Simulation summary

With DFT-PBE, we obtain for β-CuCl a volume of 20.4 Å³/atom. As measured, CuCl (P63mc) has a volume of 21.25 Å³/atom (diffraction). Calculations on PbGe (space group F-43m) with MS2 yield a volume of 31.1 Å³/atom. With DFT-r2SCAN, we obtain for TiN a volume of 9.5 Å³/atom. In experiments on it, the volume is 9.49 Å³/atom (diffraction). With DFT-PBEsol, we obtain for AlBN2 (space group P3m1) (+3% biaxial strain in the (0001) plane) a volume of 8.6 Å³/atom.